Simulation summary

Formula  Space group  System  expt.  Method  Remark  Result
Ge$_4$S$_2$SeTe  Pm, monoclinic  +1% biaxial strain in the (001) plane  -  rev-vdW-DF2  -  atomic volume 24 Å³/atom
Sc$_2$AgSn  F$\bar{4}$3m, cubic  -  -  PBE  doubtful: the cell is unstable against strain in DFT  second-order elastic constant C$_{11}$ 22.26 GPa; second-order elastic constant C$_{12}$ 84.35 GPa; second-order elastic constant C$_{44}$ -56.66 GPa
TiMoGe$_2$  P$\bar{6}$m2, hexagonal  +2.4% biaxial strain in the (0001) plane  -  PBEsol+SOC  -  near-Fermi-level density of states (DOS, window half-width ≈ 0.2 eV) 0.694 states/eV per atom; average v$_F$ 3.412 10⁵ m/s
MoMn$_3$O$_8$  P2/m, monoclinic  +2% biaxial strain in the (001) plane  -  PBE  -  atomic volume 10 Å³/atom
Hg$_2$STe  P3m1, trigonal  +1% biaxial strain in the (0001) plane  -  LDA  -  atomic volume 29 Å³/atom
ZrTi$_2$NbO$_8$  P$\bar{1}$, triclinic  -  -  PBE  -  max. atomic spin moment m$_s$ 0.255 μB
rock-salt BaS  -  -  -  r2SCAN  -  electron band mass 0.43 m0
K6SbBi  P-6m2  -  -  PET-MAD-S 1.6 (machine-learned potential)  -  Hill-averaged shear modulus G$_H$ 7.60 GPa; VRH Young's modulus 18.94 GPa; second-order elastic constant C$_{11}$ 25.17 GPa; second-order elastic constant C$_{12}$ 9.96 GPa; second-order elastic constant C$_{13}$ 4.00 GPa; second-order elastic constant C$_{33}$ 26.12 GPa
GaAlSb2  P3m1  -  -  B3PW91  -  computed direct gap E$_g$,dir 0.945 eV
ZnTe  P6$_3$mc, hexagonal  -0.75% uniaxial strain along [11-20]  unstrained ZnTe (F-43m): band gap 2.39 eV (2 K)  HSE06@PBE  -  computed direct gap E$_g$,dir 2.237 eV
Ge$_2$SiN$_4$  Cc, monoclinic  +0.75% biaxial strain in the (001) plane  -  PBEsol  -  direction-averaged in-plane stress σ$_{ip}$ (positive for tension) 3.359 GPa
Hf$_2$Ti$_2$VN$_5$  C2/m, monoclinic  -  -  MACE-MPA-0 (machine-learned potential)  -  bulk modulus 238 GPa
BaNiOSe  Cmcm, orthorhombic  +1% uniaxial strain along [100]  -  PBE  -  near-Fermi-level density of states (DOS, window half-width ≈ 0.2 eV) 0.678 states/eV per atom; E$_{strain}$ 0.330 meV/atom; tension-positive uniaxial stress 0.742 GPa
VCo2Si6  P-3m1  -  -  revPBE  -  near-Fermi-level density of states (DOS, window half-width ≈ 0.2 eV) 0.383 states/eV per atom
Ti$_3$VO$_8$  P$\bar{4}$m2, tetragonal  -  -  PBE  doubtful  near-Fermi-level density of states (DOS, window half-width ≈ 0.4 eV) 0.243 states/eV per atom; spin polarization around the Fermi energy 87.71 %
SrCo$_2$Si$_2$O$_7$  Pmn2$_1$, orthorhombic  -  -  PBE+U  -  max. atomic spin moment m$_s$ 2.690 μB